Calculated properties

| Crystal | Space group | System | experimental value | Functional | Result |
|---|---|---|---|---|---|
| B$_{2}$NP | P3m1 | -1.5% isotropic strain within the (0001) plane | - | PBEsol | unit-cell parameter a 2.833 Å; unit-cell parameter c 4.869 Å; theoretical density 3.268 g cm⁻³; average nearest-neighbor distance ⟨d$_{NN}$⟩ 1.677 Å; d$_{min}$(P–first shell) 1.831 Å; longest P–neighbour distance in the first coordination sphere 1.975 Å |
| TaW2 | Fmmm | - | - | PBEsol | unit-cell parameter a 3.181 Å; unit-cell edge length b 4.540 Å; unit-cell parameter c 13.50 Å; theoretical density 18.70 g cm⁻³; average nearest-neighbor distance ⟨d$_{NN}$⟩ 2.727 Å |
| barium copper sulfide BaCu$_{2}$S$_{2}$ | I4/mmm | +3% isotropic strain within the (001) plane | unstrained BaCu2S2 (I4/mmm): a = 3.91 Å | PBEsol | unit-cell parameter a 3.955 Å; unit-cell parameter c 12.10 Å; theoretical density 5.767 g cm⁻³; average nearest-neighbor distance ⟨d$_{NN}$⟩ 2.558 Å; d$_{min}$(Cu–first shell) 2.379 Å; longest Cu–neighbour distance in the first coordination sphere 2.379 Å |
| hafnium tungsten carbide HfWC | P3m1 | - | - | PBEsol | unit-cell parameter a 3.093 Å; unit-cell parameter c 4.989 Å; theoretical density 15.04 g cm⁻³; average nearest-neighbor distance ⟨d$_{NN}$⟩ 2.171 Å |
| GeSiC2 | P-4m2 | - | - | PBEsol | unit-cell parameter a 3.155 Å; unit-cell parameter c 4.452 Å; theoretical density 4.674 g cm⁻³; average nearest-neighbor distance ⟨d$_{NN}$⟩ 1.914 Å |
| Na3As-type trilithium phosphide | - | +1% isotropic strain within the (0001) plane | unstrained Li3P (Na3As type, P63/mmc): a = 4.273 Å, density = 1.43 g/cm³ (298 K) | PBEsol | unit-cell parameter a 4.243 Å; unit-cell parameter c 7.500 Å; theoretical density 1.471 g cm⁻³; average nearest-neighbor distance ⟨d$_{NN}$⟩ 2.473 Å; d$_{min}$(P–first shell) 2.450 Å; longest P–neighbour distance in the first coordination sphere 2.749 Å |
| calcium zinc phosphide CaZn$_{2}$P$_{2}$ | P$\bar{3}$m1 | at p = 5 GPa | CaZn2P2 (trigonal P-3m1 Zintl phase) at ambient pressure: a = 4.038, c = 6.836 Å (powder X-ray diffraction refinement) | PBEsol | unit-cell parameter a 3.917 Å; unit-cell parameter c 6.573 Å; theoretical density 4.425 g cm⁻³; average nearest-neighbor distance ⟨d$_{NN}$⟩ 2.463 Å; d$_{min}$(Ca–first shell) 2.829 Å; longest Ca–neighbour distance in the first coordination sphere 2.829 Å |
| epsilon-Ti2N | P42/mnm | - | a = 4.945, c = 3.034 Å (database), density = 4.913 g/cm³ (X-ray density) | PBEsol | unit-cell parameter a 4.903 Å; unit-cell parameter c 3.002 Å; theoretical density 5.050 g cm⁻³; average nearest-neighbor distance ⟨d$_{NN}$⟩ 2.058 Å; d$_{min}$(Ti–first shell) 2.058 Å; longest Ti–neighbour distance in the first coordination sphere 2.060 Å |
| α-titanium | - | - | a = 2.95, c = 4.65 Å (α (hcp)), density = 4.5 g/cm³ (α, hexagonal) | PBEsol | unit-cell parameter a 2.897 Å; unit-cell parameter c 4.577 Å; theoretical density 4.779 g cm⁻³; average nearest-neighbor distance ⟨d$_{NN}$⟩ 2.835 Å |
| SiC | P3m1 | - | SiC (α, P63mc): density = 3.17 g/cm³ (ceramic, sintered with B and Al additions, about 99% dense) | PBEsol | unit-cell parameter a 3.080 Å; unit-cell parameter c 12.60 Å; theoretical density 3.216 g cm⁻³; average nearest-neighbor distance ⟨d$_{NN}$⟩ 1.886 Å; d$_{min}$(Si–first shell) 1.885 Å; longest Si–neighbour distance in the first coordination sphere 1.895 Å |
| Cu | Fm-3m | at 4.5 GPa | Cu (fcc, Fm-3m) at ambient pressure: a = 3.61 Å (298 K), density = 8.9 g/cm³ (298 K) | PBEsol | unit-cell parameter a 3.538 Å; theoretical density 9.533 g cm⁻³; average nearest-neighbor distance ⟨d$_{NN}$⟩ 2.502 Å; d$_{min}$(Cu–first shell) 2.502 Å; longest Cu–neighbour distance in the first coordination sphere 2.502 Å; relative volume variation -2.538 % |
| rock-salt HfC | Fm-3m | at 8 GPa | HfC (Fm-3m) at ambient pressure: a = 4.64 Å; HfC (NaCl type, Fm-3m) at ambient pressure: density = 12.67 g/cm³ (X-ray density) | PBEsol | unit-cell parameter a 4.560 Å; theoretical density 13.34 g cm⁻³; average nearest-neighbor distance ⟨d$_{NN}$⟩ 2.280 Å; d$_{min}$(Hf–first shell) 2.280 Å; longest Hf–neighbour distance in the first coordination sphere 2.280 Å; relative volume variation -2.992 % |
| layered lithium cobalt dioxide | R$\bar{3}$m | +2.4% isotropic strain within the (0001) plane | unstrained LiCoO2 (layered rhombohedral, R-3m): a = 2.817, c = 14.045 Å; unstrained LiCoO2 (α-NaFeO2 type, R-3m): density = 5.2 g/cm³ (theoretical (fully dense) value) | PBEsol | unit-cell parameter a 2.883 Å; unit-cell parameter c 13.58 Å; theoretical density 4.988 g cm⁻³; average nearest-neighbor distance ⟨d$_{NN}$⟩ 1.972 Å; d$_{min}$(Co–first shell) 1.927 Å; longest Co–neighbour distance in the first coordination sphere 1.927 Å |
| β-elemental tin | I4$_{1}$/amd | -0.8% isotropic strain within the (001) plane | unstrained Sn (white, I41/amd): density = 7.265 g/cm³; unstrained Sn (β, I41/amd): a = 5.83, c = 3.18 Å | PBEsol | unit-cell parameter a 5.782 Å; unit-cell parameter c 3.178 Å; theoretical density 7.422 g cm⁻³; average nearest-neighbor distance ⟨d$_{NN}$⟩ 2.998 Å; d$_{min}$(Sn–first shell) 2.998 Å; longest Sn–neighbour distance in the first coordination sphere 3.178 Å |
| half-Heusler lithium zinc phosphide | - | at p = 4 GPa | LiZnP (MgAgAs type, F-43m) at ambient pressure: a = 5.779 Å | PBEsol | unit-cell parameter a 5.579 Å; theoretical density 3.952 g cm⁻³; average nearest-neighbor distance ⟨d$_{NN}$⟩ 2.416 Å; d$_{min}$(Zn–first shell) 2.416 Å; longest Zn–neighbour distance in the first coordination sphere 2.416 Å; relative volume variation -4.946 % |
| hcp yttrium | - | +1.5% isotropic strain within the (11$\bar{2}$0) plane | unstrained Y (hcp, P63/mmc): a = 3.67 Å (99.5% pure), density = 4.469 g/cm³ (300 K) | PBEsol | unit-cell parameter a 3.630 Å; unit-cell parameter c 5.681 Å; theoretical density 4.610 g cm⁻³; average nearest-neighbor distance ⟨d$_{NN}$⟩ 3.521 Å; d$_{min}$(Y–first shell) 3.521 Å; longest Y–neighbour distance in the first coordination sphere 3.630 Å |